Computed values

1. tetragonal Al₂BaO₆Zr (P4/mmm): rigid-ion Morse (force field) volume per atom 10.6 Å³ per atom
2. rhombohedral GeSi₉ (R3m), (0001) in-plane biaxial strain of +3%: PBEsol (remark: doubtful: the gap is so narrow that the bands may be inverted) harmonic mean of the directional hole effective masses 0.212 m0
3. rhombohedral CuGaO₂ (copper gallium oxide) (R3m): MACE-MPA-0 (machine-learned potential) volume per atom 12.6 Å³ per atom; vs observed: CuGaO2 (R-3m): volume 11.32 Å³/atom (diffraction)
4. hexagonal Co₂GeSiTi₂ (P6̄), uniaxially strained by -1.5% along [0001]: r2SCAN volume per atom 13.0 Å³ per atom
5. wurtzite magnesium selenide: RPBE calculated smallest direct gap 2.757 eV; vs observed: MgSe (zincblende, F-43m): band gap 4.0 eV
6. tetragonal BrFRb₂ (P4/mbm): PBE (remark: without LO-TO splitting) top zone-centre optical mode 207 1/cm
7. orthorhombic Al₂Ti (Cmmm), uniaxially strained by -1% along [010]: EAM (force field) min. optical phonon freq. at Γ (imag. as negative) 205.5 1/cm
8. tetragonal InN₄Sc₃ (I4/mmm): AM05 (remark: doubtful: it includes the strain energy of another functional's geometry) energy relative to the C2/m ordering with 46% unlike pairs 9.247 meV per atom
9. Cd4Zn2S5Te (P3m1): PBEsol+D3 formation enthalpy -0.64 eV per atom
10. NiSbS (P213), +1.6% biaxial strain in the (001) plane: MACE-MPA-0 (machine-learned potential) strain-induced change in total energy 5.827 meV per atom, avg. in-plane stress (+ = tension) 3.175 GPa
11. cubic Ag₆AsO₈Sb (P23): SCAN volume per atom 14.8 Å³ per atom
12. FeCo5 (P2/m): PBEsol volume per atom 10.5 Å³ per atom